Simulation summary

DFT-r2SCAN gives NiGe in P6₃/mmc, no. 194 (remark: doubtful: it includes the strain energy of another functional's geometry) an energy per atom referenced to the Pnma structure of 27.59 meV per atom.

PBEsol+D3 gives trigonal Se in P3221 (-1.6% biaxial strain in the (0001) plane) a mean atomic volume of 23 Å^3/atom. In experiments on unstrained Se (P3121), the volume is 26.10 Å³/atom (diffraction).

vdW-DF-cx gives NbMoSe₃Te in P3m1, no. 156 a density of states at the Fermi level of 0.807 states/eV per atom.

r²SCAN+rVV10 gives alpha-GeS a calculated bandgap of 1.2 eV. As measured, GeS (Pnma) has a band gap of 1.74 eV (orthorhombic, 4.2 K).

AM05 gives InSc₂AlN₄ in P4̄m2, no. 115 ((001) plane strained biaxially by +1.5%) a CBM effective mass of 0.30 m_0.

LAK predicts that HfNbSi4 in Amm2 has a calculated bandgap of 0.0 eV.

PET-OMat-S (machine-learned potential) gives ordered Zr₀.₅Ti₀.₅O₂ in C2/m, no. 12 ((010) plane strained biaxially by +1.5%) a frequency of the lowest Γ-point optical mode (negative values denote imaginary frequencies) of 93.85 cm-1.

EAM (force field) gives hexagonal close-packed Al (+1.5% shear deformation between [11̄00] and [112̄0]) (remark: without LO-TO splitting) a highest optical phonon frequency at Γ of 290 cm-1.

DFT-r2SCAN predicts that ordered CdSe₀.₅Te₀.₅ in R3̄m, no. 166 has a formation energy per atom of -0.5 eV atom⁻¹.

Stillinger-Weber (force field) predicts that CdHgZnTe₃ in P3m1, no. 156 ((0001) plane strained biaxially by -2.4%) has a mean atomic volume of 31 Å^3/atom.

DFT-PBEsol gives La₃FeAl₂O₉ in P4/mmm, no. 123 ((001) plane strained biaxially by -1%) a mean atomic volume of 11 Å^3/atom.

MS2 predicts that proustite (Ag₃AsS₃) (remark: doubtful: it includes the strain energy of another functional's geometry) has a formation energy per atom of 0.0 eV atom⁻¹. Measurements on it find a formation enthalpy of -111.3 kJ/mol, or -0.1648 eV/atom (powder, 298 K, high-temperature reaction calorimetry).

PBE+D3(BJ) gives In3GaSe4 in P3m1 (-0.5% uniaxial strain along [1-100]) a mean lateral strain ε_lat of 0.122 %.

GFN1-xTB (tight binding) gives WMoS₃Se in P3m1, no. 156 ((0001) plane strained biaxially by -0.5%) (remark: doubtful: it relaxed to a cell whose proportions differ from the given one's by over 8%) a mean atomic volume of 18 Å^3/atom.

DFT-r2SCAN predicts that TlAu₃S₂ in C2/m, no. 12 (remark: doubtful) has a CBM effective mass of 0.26 m_0.

DFT-r2SCAN predicts that CuAu-ordered In₀.₅Ga₀.₅P in P4̄m2, no. 115 has a Voigt–Reuss–Hill shear modulus of 43.62 GPa, a modulus of elasticity (Hill average) of 110.1 GPa, an elastic tensor component C11 of 142.7 GPa, an elastic tensor component C12 of 29.52 GPa and an elastic tensor component C13 of 58.02 GPa.